1. rock-salt MnO (Fm-3m): RPBE volume per atom 11 Å³/atom [experiment: volume = 10.98 Å³/atom (diffraction)]
2. orthorhombic GdFeO3: DFT-PBEsol volume per atom 11 Å³/atom [experiment: volume = 11.50 Å³/atom (diffraction)]